{"compound": "Ta3Mo3Al2C4", "space_group": "P3m1, #156", "method": "GGA-PBEsol", "electronic DOS in a window of about ±0.4 eV centered on the Fermi energy [states/eV per atom]": 0.572, "GH [GPa]": 126.8, "Young's modulus (Voigt–Reuss–Hill average) [GPa]": 321.7, "elastic stiffness coefficient c11 [GPa]": 383.9, "elastic stiffness coefficient c12 [GPa]": 165.2, "elastic stiffness coefficient c13 [GPa]": 151.5}
{"compound": "Sr2SnBi2", "space_group": "Cmc21, #36", "method": "PET-OMat-S (machine-learned potential)", "average volume per atom [Å³/atom]": 37.5}
{"compound": "Cu2IrHg", "space_group": "P4/mmm, #123", "method": "PET-OMAD-S (machine-learned potential)", "remark": "without LO-TO splitting", "ω_max(Γ) [cm^-1]": 212}
{"compound": "MoGaO3", "space_group": "P21/m, #11", "method": "r²SCAN", "remark": "not the ground state", "maximum atom-resolved spin moment [μ_B]": 1.968}
{"compound": "HgP2", "space_group": "I4122, #98", "method": "PET-MAD-S 1.6 (machine-learned potential)", "GH [GPa]": 17.59, "Young's modulus (Voigt–Reuss–Hill average) [GPa]": 46.31, "elastic stiffness coefficient c11 [GPa]": 52.27, "elastic stiffness coefficient c12 [GPa]": 32.69, "elastic stiffness coefficient c13 [GPa]": 30.87, "elastic stiffness coefficient c33 [GPa]": 95.74}
{"compound": "stibnite (antimony trisulfide)", "lab value": "volume 24.25 Å³/atom (diffraction)", "method": "r²SCAN+D3(BJ)", "average volume per atom [Å³/atom]": 24.6}
{"compound": "CdZn3SeTe3", "space_group": "Pmm2, #25", "method": "r²SCAN+rVV10", "mh* (harmonic average over directions) [m₀]": 0.241}
{"compound": "Mo2P3", "space_group": "P-6m2, #187", "system": "+1.5% biaxial strain in the (0001) plane", "method": "HISS", "electronic DOS in a window of about ±0.2 eV centered on the Fermi energy [states/eV per atom]": 0.126, "strain energy [meV per atom]": 6.973, "direction-averaged in-plane stress σip (positive for tension) [GPa]": 4.850}
{"compound": "O1-NiO2", "space_group": "P-3m1", "system": "+1.6% uniaxial strain along [1-100], other dimensions held", "method": "vdW-DF2", "remark": "doubtful: it relaxed to a cell whose proportions differ from the given one's by over 8%; without LO-TO splitting", "ω_max(Γ) [cm^-1]": 585}
{"compound": "K6Hg3O", "space_group": "C2/m, #12", "method": "GGA-PBEsol", "remark": "without LO-TO splitting", "ω_max(Γ) [cm^-1]": 276}
{"compound": "Pt3RhCu2Al6", "space_group": "I4mm, #107", "method": "GGA-PBEsol", "ΔEf [eV atom⁻¹]": -0.73}
{"compound": "HfTi3CN3", "space_group": "Pm-3m", "system": "on the lattice of HfZr3CN3", "method": "GGA-PBEsol", "electronic DOS in a window of about ±0.2 eV centered on the Fermi energy [states/eV per atom]": 0.439}
{"compound": "BaPb2SnTe4", "space_group": "P4/mmm, #123", "method": "GGA-PBEsol", "remark": "doubtful", "⟨ε∞⟩": 22.86, "orientationally averaged refractive index in the long-wavelength limit": 4.781}
{"compound": "niobium nitride (NbN)", "space_group": "I41md, #109", "system": "+2.4% biaxial strain in the (001) plane", "method": "PBEsol on HSE06 bands + spin-orbit coupling", "directionally averaged hole mobility at 300 K [cm² V⁻¹ s⁻¹]": 2748, "mean mobility of holes parallel to the strained plane at 300 K [cm² V⁻¹ s⁻¹]": 3318, "300 K hole mobility in the direction normal to the strained plane [cm² V⁻¹ s⁻¹]": 1609}
{"compound": "Rb2NaCaF6", "space_group": "Fm-3m", "system": "at 3 GPa", "method": "HSE", "remark": "without LO-TO splitting", "ω_max(Γ) [cm^-1]": 434}
{"compound": "MgScGaO4", "space_group": "Imma", "method": "r²SCAN", "average volume per atom [Å³/atom]": 10.9}